HSE06 gives P incorporated on the Pb sublattice (P<sub>Pb</sub>) in B1 PbSe (1 in 16) a calculated maximum bandgap in the neighbourhood of the Fermi energy of 0.856 eV and a calculated highest occupied to lowest unoccupied eigenvalue gap of 0.000 eV. In experiments on undoped PbSe (Fm-3m), the band gap is 0.27 eV (powder, diffuse reflectance).